We ran LDA on α′-Ga2S3 in Cc (under 8 GPa pressure) and found that its cell volume per atom is 18.0 A^3/atom. Experimentally, Ga2S3 (Cc) at ambient pressure has a volume of 21.34 Å³/atom (294 K, diffraction). We ran r2SCAN on Rb2NaRhH6 in P-3m1 and found that its D_calc is 2.820 g cm⁻³, its mean distance to the closest neighbouring atom is 1.979 Å, its lattice constant a is 6.067 Å, its length of lattice vector c is 5.594 Å and its average nearest-neighbor distance around Rb (CN = 9) is 2.999 Å.